Calculated properties

Task: estimate the HSE result for manganese monogermanide (MnGe) (P2₁3) (+2% biaxial strain in the (111) plane, other dimensions held).
Answer: magnetic moment 1.48 μB per atom
Experimentally, unstrained MnGe (B20, P213) has a saturation moment per atom of 0.95 μB (in a saturating field, 5 K, approximate; field-induced technical saturation above about 13 T, helimagnet, magnetization curves).

Q: What does HSE give for Fe₃Ni₄Pt (C2/m) (-4.5% biaxial strain in the (010) plane, other dimensions held)?
A: The magnetic moment is 1.55 μB per atom.

Q: What does r²SCAN give for CrHf₂Mn₃ (R3̄m) (remark: doubtful)?
A: The magnetic moment is 0.52 μB per atom.

Q: What does MVS give for C₁₀H₂₄Cu₂N₄O₈ (P1̄) (at 8 GPa) (remark: not the ground state)?
A: The magnetic moment is 0.00 μB per atom.

Task: estimate the PBEsol+U result for brannerite O₆Ti₂U.
Answer: magnetic moment 0.22 μB per atom

Task: estimate the AM05 result for layered perovskite potassium tetrafluoronickelate(II) (remark: not the ground state).
Answer: magnetic moment 0.29 μB per atom

Task: estimate the SOGGA11-X result for TlCrF6 (R-3) (+1.5% biaxial strain in the (0001) plane, other dimensions held).
Answer: magnetic moment 0.38 μB per atom

Q: What does AM05 give for BaMnO₆SrV (F4̄3m)?
A: The magnetic moment is 0.21 μB per atom.

Q: What does r²SCAN give for CoInNiSb (Pmma) (-3% biaxial strain in the (100) plane)?
A: The magnetic moment is 0.15 μB per atom.

Q: What does GGA-PBEsol give for MnPd (P4/mmm) (at 6 GPa) (remark: not the ground state)?
A: The magnetic moment is 2.14 μB per atom.

Task: estimate the rVV10+U result for AgAuGa₂Sm (P4/nmm).
Answer: magnetic moment 1.23 μB per atom

Task: estimate the GGA-PBEsol result for Ni₇Pt (P4/mmm).
Answer: magnetic moment 0.59 μB per atom

Task: estimate the HSE12 result for MnPt₆Zn₅ (Immm) (remark: not the ground state).
Answer: magnetic moment 0.39 μB per atom

Q: What does rVV10+SOC give for FGT (Fe₃GeTe₂) (P6₃/mmc)?
A: The magnetic moment is 1.04 μB per atom.
In experiments on it, the saturation moment per atom is 0.7391 μB (2 K, vibrating-sample magnetometry).

Task: estimate the HSE03 result for CoCrPd₆ (P4/mmm) (remark: not the ground state).
Answer: magnetic moment 0.95 μB per atom

Task: estimate the OFR2 result for Al₄Fe₇Sn (P3̄m1).
Answer: magnetic moment 1.10 μB per atom